## hcp Ru (P63/mmc)
EAM (force field) results
shear modulus (VRH average): 192.4 GPa
VRH-averaged elastic modulus E: 506.5 GPa
c11: 681.4 GPa
c12: 324.8 GPa
c13: 334.9 GPa
c33: 792.1 GPa
measured: shear modulus 173 GPa (hcp), Young's modulus 417 GPa (cph), C11 562.6 GPa (hcp, single crystal, 298 K, adiabatic), C12 187.8 GPa (hcp), C13 167.4 GPa (hexagonal, single crystal, 293 K, ultrasonic), C33 640.5 GPa

## wurtzite magnesium telluride (No. 186), pressure: 1.5 GPa
PBE+SOC results
atomic volume: 33.1 A^3/atom
measured: MgTe (P63mc) at ambient pressure: volume 33.00 Å³/atom (diffraction)

## wurtzite AlSb (P63mc), +1% biaxial strain in the (11-20) plane, other dimensions held
DFT (PBE) results
theoretical band gap: 0.97 eV
measured: unstrained AlSb (sphalerite, F-43m): band gap 1.58 eV (300 K, indirect)

## HfGeSi4N8 (No. 6)
PET-OMAD-S (machine-learned potential) results
formation enthalpy: -1.04 eV per atom

## GaCo3Mn3Ge (No. 99)
DFT (r2SCAN) results
remark: doubtful: it includes the strain energy of another functional's geometry
formation enthalpy: -0.09 eV per atom

## In2YN3 (No. 164)
LDA (VWN)+SOC results
remark: doubtful
hole effective mass (harmonic mean over directions): 0.655 mₑ

## Pb2Sn2SeSTe2 (Pm), +0.5% biaxial strain in the (001) plane
DFT (PBE) results
atomic volume: 31.1 A^3/atom

## ordered Hf0.5Zr0.5Si (No. 14)
PET-OMAD-S (machine-learned potential) results
formation enthalpy: -0.96 eV per atom

## 3R-tantalum(IV) sulfide (No. 160), pressure: 2 GPa
rev-vdW-DF2 results
remark: without LO-TO splitting
maximum zone-center phonon frequency (no LO-TO splitting): 400 cm-1
measured: TaS2 (2H, P63/mmc) at ambient pressure: highest zone-centre phonon 400 cm⁻¹ (Raman spectroscopy)

## BaSb2 (No. 11)
DFT (LDA) results
remark: doubtful
electronic density of states near the Fermi level (within about 0.2 eV): 0.134 states/eV per atom

## scandium tantalate (No. 115), pressure: 6 GPa
PET-OMat-S (machine-learned potential) results
atomic volume: 10.5 A^3/atom

## silicon dioxide (No. 82)
DFT (LDA) results
remark: doubtful
formation enthalpy: -3.01 eV per atom
measured: SiO2 (alpha quartz, P3121): formation enthalpy -910.94 kJ/mol

## GaSc6N7 (No. 12)
DFT (PBEsol) results
incompressibility: 213 GPa

## CuGe3Te4 (No. 65)
MACE-MPA-0 (machine-learned potential) results
shear modulus (VRH average): 22.08 GPa
VRH-averaged elastic modulus E: 57.70 GPa

## Si3As4 (No. 215), same cell size and shape as Ge3As4
hybrid DFT (HSE06) results
theoretical minimum direct band gap: 1.047 eV

## Al2RhLi (No. 225), +1% isotropic strain within the (001) plane
DFT (PBE) results
electronic density of states near the Fermi level (within about 0.2 eV): 0.368 states/eV per atom
average Fermi velocity: 8.109 10⁵ m/s